- In$_{2}$O$_{5}$Si [Pnma, orthorhombic]: DFT-PBE calculated minimum direct band gap 2.182 eV
- GeSc$_{2}$Te$_{4}$, two-dimensional structure: PW91 calculated E$_{g}$ 0.00 eV
- Al$_{3}$AsP$_{2}$ [P3m1, trigonal]: PBE0@PBE calculated E$_{g}$ 2.67 eV
- O$_{6}$SV$_{2}$ [P4$_{2}$/mnm, tetragonal]: PBE+U unit-cell edge length a 4.509 Å, c lattice constant 9.035 Å
- HfN$_{2}$Ti [P3m1, trigonal]: MACE-MPA-0 (machine-learned potential) volume 10.7 A^3/atom
- NiCuAl3 [I4mm]: DFT-PBEsol density of states N(E) averaged over approximately E$_{F}$ ± 0.2 eV 0.403 states/eV per atom
- Pb3CdSe4 [C2/m]: PBE0@PBE calculated minimum direct band gap 1.894 eV
- Cu6STeCl2 [C2]: DFT-PBE Cu-site bond distance averaged over the first neighbor shell 2.566 Å
- As$_{2}$Ga$_{7}$P$_{4}$Sb [R3m, rhombohedral], +0.75% strain applied along the [0001] axis: DFT-PBE total energy per atom referenced to zero strain 0.480 meV atom⁻¹, uniaxial normal stress (compression negative) 0.940 GPa
- AsGaSc2N4 [Pm]: DFT (LDA) electron band mass 0.47 m_e
- GeSi [Pmma, orthorhombic]: DFT-PBEsol (remark: without LO-TO splitting) highest optical phonon frequency at Γ 479 cm-1 [measured: Si0.5Ge0.5 (diamond-type random alloy, Fd-3m): highest zone-centre phonon 490 cm⁻¹ (film, 300 K, Raman scattering)]
- B$_{2}$FeNi [Pmn2$_{1}$, orthorhombic], +0.75% strain applied along the [100] axis: DFT-PBE volume 7.9 A^3/atom
- B$_{2}$Mo$_{5}$Si (T2), (001) plane strained biaxially by +1.2%: DFT-r2SCAN unit-cell edge length a 6.094 Å, c lattice constant 10.97 Å, crystallographic density D$_{x}$ 8.629 g cm⁻³, mean nearest-neighbour distance 2.318 Å, shortest B–neighbor distance in the first coordination shell 2.105 Å, longest B–X distance (X = first-shell neighbor) 2.420 Å [measured: unstrained B2Mo5Si (T2, I4/mcm): density 8.81 g/cm³; unstrained B2Mo5Si (I4/mcm): a = 6.01, c = 11.049 Å (diffraction)]
- HfO$_{6}$Zr$_{2}$ [C2, monoclinic]: revPBE (remark: doubtful) hole eff. mass (directional harmonic avg.) 2.165 m_e
- BGa$_{2}$InN$_{4}$ [P3m1, trigonal], at p = 8 GPa: rev-vdW-DF2 hole eff. mass (directional harmonic avg.) 0.536 m_e
- GeSiO4 [F-43m]: DFT-PBEsol (remark: doubtful) volume 19.3 A^3/atom
- AlGa$_{2}$P$_{3}$ [Imm2, orthorhombic]: DFT-PBEsol unit-cell edge length a 3.853 Å, unit-cell edge length b 11.56 Å, c lattice constant 5.448 Å, crystallographic density D$_{x}$ 3.550 g cm⁻³, mean nearest-neighbour distance 2.357 Å
- stage-2 C$_{12}$Li, -1.2% strain applied along the [1$\bar{1}$00] axis: PBE+D3(BJ) density of states N(E) averaged over approximately E$_{F}$ ± 0.4 eV 0.127 states/eV per atom, total energy per atom referenced to zero strain 3.906 meV atom⁻¹, uniaxial normal stress (compression negative) -12.05 GPa
- NbO$_{4}$Y [P2$_{1}$, monoclinic], (001) plane strained biaxially by -1%: rev-vdW-DF2 electron band mass 1.65 m_e
- CaSc$_{2}$Sn$_{2}$ [P4mm, tetragonal]: DFT-HSE06 (remark: doubtful: the step to a band edge, which was taken from another method's bands, may not hold here) calculated E$_{g}$ 0.44 eV
- cubic perovskite CsI$_{3}$Sn: PET-OMat-S (machine-learned potential) volume 50.0 A^3/atom [measured: CsI3Sn (Pnma): volume 43.59 Å³/atom (300 K, diffraction)]
- GaAl2N2P [P21], +3% uniaxial strain along [100], other dimensions held: HSE06@PBE calculated minimum direct band gap 3.368 eV
- MoS$_{2}$Se$_{2}$W, two-dimensional structure: PET-MAD-S 1.6 (machine-learned potential) ΔE$_{f}$ -0.82 eV/atom
- PdPtTe2 [Pmmm]: DFT-PBEsol (remark: doubtful) c lattice constant 6.772 Å